| formula | symmetry | functional | remark | top zone-centre optical mode [1/cm] | measured |
|---|---|---|---|---|---|
| alpha-CsCl | Pm-3m | r²SCAN0 | without LO-TO splitting | 96 | CsCl (Pm-3m): highest zone-centre phonon 101 cm⁻¹ (film, far-infrared transmission) |
| rocksalt RbBr | #225 | LDA | without LO-TO splitting | 99 | RbBr (Fm-3m): highest zone-centre phonon 88 cm⁻¹ (film, far-infrared transmission) |
| rocksalt AgF | #225 | AM05 | without LO-TO splitting | 174 | zone-centre TO phonon 176 cm⁻¹ (low temperature) |
| cubic TaKO3 | - | HSEsol | without LO-TO splitting | 546 | highest zone-centre phonon 546 cm⁻¹ (single crystal, 300 K, hyper-Raman scattering) |